First-principles data

compound, space group, system, experiment, theory, remark, highest Γ-point phonon frequency [cm⁻¹]
Zr3Rh2PdAl3, P-62m, -, -, PBEsol, without LO-TO splitting, 331
tetragonal tungsten trioxide, "P4/nmm, #129", under +3% shear between [001] and [110], -, optB88-vdW, without LO-TO splitting, 997
CsBrI2, "R-3m, #166", -, -, r²SCAN, without LO-TO splitting, 134
CuAl, "Pm-3m, #221", +1.6% biaxial strain parallel to (001), -, PET-OMat-S (machine-learned potential), without LO-TO splitting, 247
SrAg2Se2, "P-3m1, #164", -, -, PBEsol, without LO-TO splitting, 167
RbCaAuS2, "Cmme, #67", -, -, r²SCAN, without LO-TO splitting, 348
FePtNi10, "C2/m, #12", -2.4% uniaxial deformation along [010], -, SevenNet-0 (machine-learned potential), without LO-TO splitting, 298
HfBe2, P6/mmm, -, -, r²SCAN, without LO-TO splitting, 631
ω-Nb, P6/mmm, +1.5% uniaxial strain along [1-100], -, GFN1-xTB (tight binding), without LO-TO splitting, 143
1T-vanadium diselenide, -, "uniaxial ε_[0001] = +2%, ε_⊥ = 0", -, rVV10, without LO-TO splitting, 308
InSi3C3N, "Pm, #6", -, -, PBEsol, without LO-TO splitting, 840
TiVNi2Si4, "P4/mmm, #123", -, -, HSE06, without LO-TO splitting, 412
silicon-III, -, at 2 GPa, "Si (diamond cubic, Fd-3m) at ambient pressure: highest zone-centre phonon 520 cm⁻¹ (single crystal, micro-Raman)", modified Tersoff (force field), without LO-TO splitting, 534
CsPH2, Imm2, -, -, SOGGA, without LO-TO splitting, 2262
KTlGeCl6, "F-43m, #216", in the CsKGeCl6 lattice, -, PBEsol, without LO-TO splitting, 303
Au2AgBi3In2, C222, -, -, SevenNet-l3i5 (machine-learned potential), doubtful: it relaxed to a cell whose proportions differ from the given one's by over 8%; without LO-TO splitting, 114
Cs2RuClBr5, "I4mm, #107", -, -, r²SCAN, without LO-TO splitting, 298
Cd2GeSiN4, "I-4, #82", -, -, PET-OMat-S (machine-learned potential), without LO-TO splitting, 807
NaAgC2, "P4/mmm, #123", -, "highest zone-centre phonon 1965 cm⁻¹ (powder, Raman)", optB86b-vdW, without LO-TO splitting, 1974
ZrReS2Te2, "P3m1, #156", -, -, rev-vdW-DF2, without LO-TO splitting, 348
CaIn2Cl4, "C2/m, #12", -, -, r2SCAN+rVV10, without LO-TO splitting, 254
Rh2O3(II)-type indium oxide, -, -0.75% uniaxial deformation along [010], "unstrained In2O3 (cubic bixbyite, Ia-3): highest zone-centre phonon 636.2 cm⁻¹ (single crystal, 10 K, Raman spectroscopy)", PBEsol, without LO-TO splitting, 600
Ag2CaSnS4, "I-42m, #121", -, -, PET-MAD-S 1.6 (machine-learned potential), without LO-TO splitting, 337
Ta3W2Ti, "P3m1, #156", -, -, PET-MAD-S 1.6 (machine-learned potential), without LO-TO splitting, 222
Sc2AlF9, P-3m1, -2.4% biaxial strain in the (0001) plane, -, r2SCAN+D3(BJ)-ATM, without LO-TO splitting, 728
Cd3Hg2Se5, "I-4m2, #119", "uniaxial ε_[100] = +2%, ε_⊥ = 0", -, PBEsol, without LO-TO splitting, 182
ZnInGaSnN4, "Pm, #6", -, -, PBEsol, without LO-TO splitting, 655
K3Sc2AlSb3H3, "R3, #146", in the Rb3Sc2AlSb3H3 lattice, -, PBEsol, without LO-TO splitting, 1525
Rb2NaTa3O9, "P-3m1, #164", -, -, r2SCAN+D3(BJ)-ATM, without LO-TO splitting, 902
AgNi4Sn, "F-43m, #216", in the AgCu4Sn lattice, -, PBEsol, without LO-TO splitting, 304
V3Al, Pm-3n, -, -, r²SCAN, doubtful; without LO-TO splitting, 360
CoTeI, "Pmmn, #59", -, -, r2SCAN+rVV10, without LO-TO splitting, 258